Simulation summary

We ran PET-MAD-S 1.6 (machine-learned potential) on D022 vanadium trialuminide (#139) (biaxially strained by +2.4% in the (001) plane) and found that its energy relative to the unstrained cell is 16.82 meV/atom and its mean in-plane stress, positive in tension is 7.505 GPa.
We ran PBE+D3(BJ) on orthorhombic Mg3ZnO4 (#47) ([001], [100] shear strain component = +2.25%) and found that its mean electron mass is 0.29 electron masses.
When trigonal InGaPAs (#156) is calculated with PET-MAD-S 1.6 (machine-learned potential), the elastic constant C44 is 28.67 GPa, the Poisson's ratio (Hill average) is 0.276, the Vickers hardness (empirical estimate) is 5.142 GPa, the longitudinal speed of sound in a polycrystal is 4.700 km/s, the transverse speed of sound in a polycrystal is 2.616 km/s and the elastic Debye temperature is 299.7 K.
We ran DFT-r2SCAN on CaNb5VO16 (Amm2) and found that its largest spin moment on one atom is 0.000 μB.
We ran DFT-PBEsol on orthorhombic WTeO6 (#25) and found that its density is 6.180 g/cm³, its mean distance to the nearest neighbour is 1.895 Å, its lattice constant a is 3.799 Å, its lattice constant b is 7.585 Å, its lattice constant c is 3.799 Å and its mean distance from the Te site to its 5 nearest neighbours is 1.900 Å.
We ran DFT-PBEsol on rhombohedral RuCoSi4 (#166) (10 GPa) and found that its density of states within about 0.2 eV of the Fermi level is 0.340 states/eV per atom.
When cubic BST 50/50 (#225) (biaxially strained by +3% in the (001) plane) is calculated with DFT-PBE, the calculated smallest direct gap is 1.633 eV. Experiment gives BaSrTi2O6 (alloy, Pm-3m) a smallest direct gap of 3.96 eV (film, optical transmittance).
When alpha-cristobalite silicon(IV) oxide is calculated with DFT-PBEsol, the lowest optical phonon at the zone centre (negative if imaginary) is 45.23 cm⁻¹ and the mean electronic relative permittivity is 2.254. In the lab, it shows an electronic permittivity of 2.21 (in the basal plane).
When h-BN (P63/mmc) (-1.5% uniaxial strain along [1-100]) is calculated with GFN1-xTB (tight binding), the volume is 9 Å³ per atom. As measured, unstrained BN (P63/mmc) has a volume of 9.04 Å³/atom (diffraction).
We ran DFT-r2SCAN on orthorhombic MoPtNiAl3 (#38) (uniaxial strain ∥ [100]: -2.4%) and found that its density of states within about 0.2 eV of the Fermi level is 0.622 states/eV per atom, its energy relative to the unstrained cell is 3.021 meV/atom and its uniaxial stress, positive in tension is -2.166 GPa.
When BaPbHf2O6 (P4/mmm) is calculated with DFT-PBE, the calculated band gap is 3.5 eV.
We ran DFT-PBE on tetragonal Pb2ZrHfO6 (#107) and found that its density is 8.792 g/cm³, its mean distance to the nearest neighbour is 2.149 Å, its lattice constant a is 5.879 Å and its mean distance from the Hf site to its 5 nearest neighbours is 2.066 Å.
When tetragonal Ba2ZrSnO6 (#123) ((001) in-plane biaxial strain of +2.4%, no out-of-plane cell relaxation) is calculated with DFT-PBE, the mean distance to the nearest neighbour is 2.292 Å, the shortest distance from Sn to its first shell of neighbours is 2.072 Å and the longest distance from Sn to its first shell of neighbours is 2.157 Å.
We ran DFT-r2SCAN on tetragonal PbAl2HfO6 (#123) and found that its energy of formation is -2.8 eV per atom.
When orthorhombic AlInZr2N4 (#65) is calculated with DFT-r2SCAN, the density of states within about 0.2 eV of the Fermi level is 0.247 states/eV per atom.
We ran DFT-PBE on tetragonal Mn3S2Se (#119) (ferromagnetic order) and found that its largest spin moment on one atom is 4.259 μB.
We ran SevenNet-l3i5 (machine-learned potential) on cubic BaSrYTaO6 (#216) and found that its lowest optical phonon at the zone centre (negative if imaginary) is -144.6 cm⁻¹.
We ran DFT-PBEsol on monoclinic Ge5HfN8 (#6) (remark: doubtful) and found that its hole mass (harmonic mean over directions) is 1.446 m_e.
We ran DFT (LDA) on vacancy-ordered double perovskite cesium hexachlorotellurate(IV) (#225) (uniaxial strain ∥ [110]: -1.5%) and found that its calculated smallest direct gap is 2.481 eV.
When rhombohedral Sc2InGaSe6 (#146) is calculated with GLLB-SC, the calculated band gap is 1.1 eV.
When Pb2SnTiO6 (R3m) is calculated with DFT-PBEsol, the energy of formation is -1.9 eV per atom.
We ran r2SCAN+D3(BJ) on fluorite-type lutetium dihydride (biaxially strained by +1.5% in the (110) plane) and found that its volume is 11 Å³ per atom. Experiment gives unstrained LuH2 (Fm-3m) a volume of 10.62 Å³/atom (diffraction).
We ran GW (G0W0@PBE) on orthorhombic AlB2N3 (#42) and found that its calculated smallest direct gap is 5.122 eV.
We ran DFT-PBEsol on zinc-blende CdS (F-43m) (remark: without LO-TO splitting) and found that its top optical phonon is 233 cm⁻¹. In the lab, CdS (F-43m) shows a highest zone-centre phonon of 246 cm⁻¹ (film, 4.1 nm, 100 K, in situ resonant Raman).
We ran DFT-PBEsol on rhombohedral Na2Mn3TaO8 (#166) (remark: not the ground state) and found that its energy of formation is -1.9 eV per atom.
We ran PBE0@PBE on monoclinic Cs2Y2S3O (#6) and found that its calculated band gap is 3.7 eV.
When trigonal MgZnSSe (#156) is calculated with DFT-PBEsol, the hole mass (harmonic mean over directions) is 0.399 m_e.
When trigonal zinc silicon nitride (#156) is calculated with LAK, the hole mass (harmonic mean over directions) is 0.813 m_e.
When Sc6InN7 (Immm) (at 3 GPa) is calculated with DFT (LDA) (remark: doubtful: the gap is so narrow that the bands may be inverted), the hole mass (harmonic mean over directions) is 0.395 m_e.
When KLaTi2O6 (Pmm2) (+5.4% shear strain between [001] and [010]) is calculated with DFT-PBE, the calculated band gap is 1.8 eV.
We ran DFT-r2SCAN on bcc wolfram and found that its volume is 16 Å³ per atom. Measurements on W (Im-3m) find a volume of 15.85 Å³/atom (298 K, diffraction).
We ran DFT (LDA) on a sheet of Ge3S2Te3Se (on the lattice of Sn3S2Te3Se) and found that its calculated band gap is 0.0 eV.